Calculated properties

With r2SCAN+U, we obtain for the β-MnO₂ (110) surface (P4₂/mnm) (on: cation) an adsorption energy E_ads of NH₃ on a surface metal or metalloid cation of -1.72 eV.
With r2SCAN+rVV10, we obtain for rhombohedral Ba4 Ni1 O6 (R-3c) an E_f of -2.42 eV/atom.
With DFT (r2SCAN), we obtain for NaGe2N3 (Cmc21) a shear modulus G of 86 GPa and a Young's modulus of elasticity of 216 GPa.
Calculations on the trigonal N27 O9 Zr32 (0001) surface (P31m) with DFT (r2SCAN) yield a surface energy σ of 1.90 J m-2.
With hybrid DFT (HSE06), we obtain for cubic Cu6 Se8 Si1 W1 (F-43m) a theoretical VBM–CBM gap of 1.69 eV.
Calculations on CsMgSiTe3 (P21/c) with r2SCAN+rVV10 yield a magnetic moment of 0.00 Bohr magnetons per atom.
With a Pourbaix diagram (r2SCAN, with tabulated energies of ions and oxides), we obtain for Ni2GaAl (Fm-3m) (pH: 7) an energy above the Pourbaix hull at pH = 7 and E = 0 V of 0.99 eV/atom, a fraction of non-O, non-H atoms dissolved or released as gas at pH 7 and 0 V of 0.00 % and a volume ratio of oxygen-containing solid products to the parent phase at pH 7 and 0 V of 1.7.
With DFT (r2SCAN), we obtain for the tetragonal Cu1 Ni1 Zn2 (102) surface (P4/mmm) (slab: large) a DFT-r2SCAN adsorption energy of atomic hydrogen of -0.58 eV, a DFT-r2SCAN CH₃ adsorption energy of 0.64 eV and an E_ads(H) − E_ads(CH₃) (r²SCAN) of -1.22 eV.
With DFT (r2SCAN), we obtain for the monoclinic Pd2 Si1 Zn1 (021) surface (P2₁) a surface energy σ of 1.31 J m-2.
With r2SCAN+U+rVV10, we obtain for TaVO5 (P21/c) a cell volume per atom of 15.8 Å3/atom. In experiments on TaVO5 (Pnma), the volume is 16.19 Å³/atom (diffraction).
Calculations on orthorhombic O4 Sc1 Sr1 Y1 (Pnma) with hybrid DFT (HSE06) yield a theoretical minimum direct band gap of 5.16 eV and a bandgap calculated with spin–orbit coupling (SOC) of 5.16 eV.
With DFT (r2SCAN), we obtain for the (30-1) surface of ScHf7N10 (Pm) a surface energy σ of 1.39 J m-2.